PdSn2 in Pnnm; PBEsol; volume: 22.1 Å³/atom [measured: PdSn2 (I41/acd): volume = 21.37 Å³/atom (diffraction)]